SevenNet-l3i5 (machine-learned potential) predicts that orthorhombic Cd₄STe₃ in Pmm2 has a wavenumber of the lowest-lying optical phonon at the Brillouin zone centre (negative if imaginary) of 29.27 cm-1.
GGA-PBE predicts that BAlN2 in P3m1 has a CBM effective mass of 0.51 mₑ.
DFT-LDA gives orthorhombic ZnSiN₂ in Pna2₁ ([001] axis strained by -3%, remaining dimensions unchanged) a CBM effective mass of 0.38 mₑ.
PET-OMat-S (machine-learned potential) gives trigonal TaSiC₂ in P3m1 (remark: without LO-TO splitting) a top zone-centre optical mode of 771 cm-1.
GGA-PBEsol predicts that trigonal InAlN₂ in P3m1 ((0001) in-plane biaxial strain of +1.5%, no out-of-plane cell relaxation) has a CBM effective mass of 0.13 mₑ.
MACE-MPA-0 (machine-learned potential) gives Al4GeO8 in C2/m a ΔH_f of -2.9 eV atom⁻¹.
GGA-PBEsol gives trigonal MgCdZn₂S₄ in P3m1 (+1.5% (0001) biaxial strain) a calculated E_g of 1.6 eV.
r²SCAN predicts that GaN (-2% (0001) biaxial strain) (remark: without LO-TO splitting) has a top zone-centre optical mode of 715 cm-1. Experimentally, unstrained GaN (P63mc) has a highest zone-centre phonon of 692 cm⁻¹ (300 K, inelastic x-ray scattering).
r²SCAN gives zinc blende CdS a calculated E_g of 1.6 eV. Experiment gives it a band gap of 2.4 eV (zincblende, 300 K, direct).
r²SCAN gives fct FePt (+1% (001) biaxial strain) a calculated E_g of 0.0 eV.
GGA-PBEsol predicts that orthorhombic Zr₃GeO₈ in Cmmm has a hole eff. mass (directional harmonic avg.) of 1.948 mₑ, a G_H of 100.8 GPa, an isotropic Young's modulus in the Voigt–Reuss–Hill (VRH) scheme of 261.1 GPa, a VRH Poisson's ratio of 0.295 and a speed of sound (longitudinal, polycrystalline) of 7.919 km/s.
PBE+D3(BJ) predicts that Bi in P4/nmm has a density of states within about 0.4 eV of the Fermi energy of 0.571 states/eV per atom.
SevenNet-l3i5 (machine-learned potential) predicts that tetragonal Mn₂Pd₃Ag₃ in I4mm (+1.5% axial strain in the [001] direction) has a total energy per atom referenced to zero strain of 0.817 meV/atom and a uniaxial tensile stress (negative in compression) of 1.121 GPa.
rigid-ion Morse (force field) predicts that α-quartz GeO₂ has an average volume per atom of 17 Å³/atom. When GeO2 (P3221) is measured, the volume is 13.53 Å³/atom (diffraction).
GGA-PBEsol predicts that half-Heusler MgCuBi in F-43m (+1.5% biaxial strain in the (110) plane) has a calculated E_g of 0.0 eV.
rVV10 gives orthorhombic PtMo₃Te₈ in Pmm2 an average volume per atom of 27 Å³/atom.
LAK gives tetragonal TiTa₂Co₉ in P4/mmm (2.5 GPa) an average volume per atom of 12 Å³/atom.
GGA-PBEsol predicts that SiO2 in I41/amd has a calculated E_g of 6.0 eV. In experiments on SiO2 (amorphous, fused silica), the band gap is 9.0 eV (298 K).
optB88-vdW gives orthorhombic CuBiH₄ in Cmmm (2 GPa) an average volume per atom of 11 Å³/atom.
r²SCAN predicts that C14 TaCo2 in P63/mmc (remark: doubtful: it includes the strain energy of another functional's geometry) has a ΔH_f of -0.1 eV atom⁻¹.
WC gives rhombohedral KNbO₃ in R3m (-0.8% (0001) biaxial strain) (remark: doubtful) a hole eff. mass (directional harmonic avg.) of 1.763 mₑ.
GGA-PBEsol gives tetragonal Hf₅CN₄ in I4/m (using the Ti₅CN₄ cell parameters) a N(E_F) of 0.193 states/eV per atom.
GGA-PBEsol predicts that orthorhombic Sr₂ZrGeO₆ in Amm2 has an average volume per atom of 13 Å³/atom.
GGA-PBEsol gives a free-standing 2D crystal of WMoO₆ (biaxial strain ε_∥ = -3%) (remark: doubtful) a workfunction of 7.9 eV.
r2SCAN+D4 predicts that monoclinic Mg₄SSeTe₂ in Cm has a CBM effective mass of 0.26 mₑ.
DFT-LDA gives Ga3PAs2 in P3m1 (at 2 GPa) a hole eff. mass (directional harmonic avg.) of 0.114 mₑ.
GGA-PBEsol predicts that tetragonal NaPd₃ in I4/mmm has a cell parameter a of 3.940 angstrom, a cell parameter along the c axis of 7.913 angstrom, a ρ of 9.250 g/cm^3, a mean nearest-neighbour distance of 2.786 angstrom, a minimum first-shell distance around Pd of 2.786 angstrom and a maximum distance from Pd to its first-shell neighbors of 2.792 angstrom.
GGA-PBE predicts that orthorhombic HfZr₃O₈ in Pmm2 (-1.6% (100) biaxial strain) has a calculated E_g of 4.1 eV.
GGA-PBE gives SrPbZr2O6 in Pmm2 (at 2.5 GPa) (remark: doubtful) a hole eff. mass (directional harmonic avg.) of 1.911 mₑ.
GGA-PBEsol gives tetragonal GeSc₂Te₄ in I-4m2 a G_H of 33.09 GPa, an isotropic Young's modulus in the Voigt–Reuss–Hill (VRH) scheme of 82.09 GPa, a single-crystal elastic constant C11 of 135.2 GPa, a single-crystal elastic constant C12 of 14.58 GPa, a single-crystal elastic constant C13 of 13.32 GPa and a single-crystal elastic constant C33 of 121.7 GPa.
GGA-PBEsol gives trigonal In₂CrO₆ in P-31m (-1.5% axial strain in the [0001] direction) an average lateral strain of 0.435 %.
Stillinger-Weber (force field) gives Zn2SSe in P3m1 (+1.5% uniaxial strain along [11-20]) a total energy per atom referenced to zero strain of 1.263 meV/atom and a uniaxial tensile stress (negative in compression) of 1.282 GPa.